Computed values

Formula	Space group	System	Functional	Remark	Result	experiment
HgRh2O4	Fd-3m	-	DFT-PBEsol	-	volume 12.3 Å³/atom	-
LaPd2Al	P6_3/mmc	-	DFT-r2SCAN	-	phonon-limited in-plane resistivity ρab at 300 K 16.38 μΩ·cm; phonon-limited electrical resistivity ρc at 300 K 34.95 μΩ·cm; EPC constant λ 0.398; mean free path of electrons at 300 K 7.039 nm	-
MoAu2Cu	P4/mmm	-	DFT-r2SCAN	-	volume 15.3 Å³/atom	-
fergusonite lutetium orthoniobate	C2/c	biaxial ε∥ = -1%, (001) plane	DFT-r2SCAN	-	theoretical minimum direct band gap 4.184 eV	-
silicon dioxide	Ima2	-	DFT-HSE06	-	theoretical band gap Eg 7.43 eV	SiO2 (phase not stated): band gap 9.0 eV (300 K)
SnI2	P3m1	-	DFT-HSE06	-	theoretical band gap Eg 2.33 eV	SnI2 (C2/m): band gap 2.4 eV
Au2TiF6	P-31m	-	MS2	-	formation energy -1.91 eV atom⁻¹	-
BaAg2Si2	I4/mmm	(110) biaxial strain, ε∥ = +2%, ε⊥ = 0	DFT-PBEsol	without LO-TO splitting	ω_max(Γ) 314 cm⁻¹	-
AuZn2AlTe4	I-42m	-	optPBE-vdW	-	θD from the mean sound velocity 193.2 K	-
RbCa2O6I	R-3	-	DFT-PBEsol	-	theoretical band gap Eg 2.61 eV	-
HfGe	Pnma	-	HISS	-	density of states within about 0.4 eV of the Fermi energy 0.188 states/eV per atom	-
Ta2NbB6	P6/mmm	-	WC	-	formation energy -0.72 eV atom⁻¹	-
MgCdSSe	P3m1	biaxial ε∥ = -1%, (0001) plane	PET-OMAD-S (machine-learned potential)	-	energy relative to the unstrained structure 1.315 meV atom⁻¹; mean biaxial stress (tension positive) -0.842 GPa	-
CaMgTe2	R-3m	-	DFT-PBEsol	-	volume 28.4 Å³/atom	-
Sc5Rh	C2/m	-	DFT-PBEsol	-	incompressibility 68 GPa	-
PdAg3Zn4	P4/mmm	-	DFT-PBEsol	-	volume 14.8 Å³/atom	-
HfTi2Pt4Sb4	I-42m	-	PBE0-1/3+SOC	-	theoretical minimum direct band gap 2.938 eV	-
tantalum monophosphide	I4_1md	biaxial ε∥ = +1.6%, (001) plane	DFT-HSE06	-	theoretical band gap Eg 0.00 eV	unstrained TaP (I41md): band gap 0 eV (metallic, no gap)
Al7AsSb6	R3m	-	DFT-r2SCAN	-	theoretical minimum direct band gap 0.819 eV	-
CsCd4P2As	P4/mmm	-	DFT-HSE06	doubtful	conduction-band effective mass 0.12 m_e	-
LuFCl2	C2/c	at 12 GPa	DFT-HSE06	-	theoretical band gap Eg 6.35 eV	-
KIrS2	P-3m1	-	AM05	-	formation energy -0.67 eV atom⁻¹	-
Au3Cu	Pm-3m	biaxial ε∥ = +1%, (110) plane	DFT (LDA)	-	volume 15.5 Å³/atom	unstrained Au3Cu (Pm-3m): volume 15.58 Å³/atom (diffraction)
Ag2CdSiSSe3	Cm	-	DFT-r2SCAN	-	volume 24.8 Å³/atom	-
NbSnS2Se2	P-6m2	-	HSE06+D3(BJ)	-	formation energy -0.62 eV atom⁻¹	-
Mg2CdO3	Immm	-	AFQMC	-	E_coh 4.455 eV atom⁻¹	-
W3Te	Pm-3n	-	DFT-PBEsol	-	formation energy 0.75 eV atom⁻¹	-
Ti2VSi6	C222	-	OFR2	doubtful: it includes the strain energy of another functional's geometry	formation energy -0.48 eV atom⁻¹	-
Y4HfZrZn6	C2/m	-	DFT (LDA)	-	density of states within about 0.4 eV of the Fermi energy 0.931 states/eV per atom	-
wakefieldite (yttrium vanadate)	-	-	DFT-PBEsol	-	shear modulus (VRH average) 50.69 GPa; VRH Young's modulus 135.5 GPa; second-order elastic constant C11 248.0 GPa; second-order elastic constant C12 50.60 GPa; second-order elastic constant C13 87.21 GPa; second-order elastic constant C33 316.1 GPa	Young's modulus 133 GPa, C11 244.5 GPa (zircon, 300 K, ultrasonic), C12 48.9 GPa, C13 81.2 GPa, C33 313.7 GPa (zircon, 300 K, ultrasonic)
ZrTiNi2Ge4	P4mm	at 15 GPa	DFT-HSE06	-	volume 13.9 Å³/atom	-
Li2TlAsI6	R-3	-	optB88-vdW	-	θD from the mean sound velocity 123.5 K	-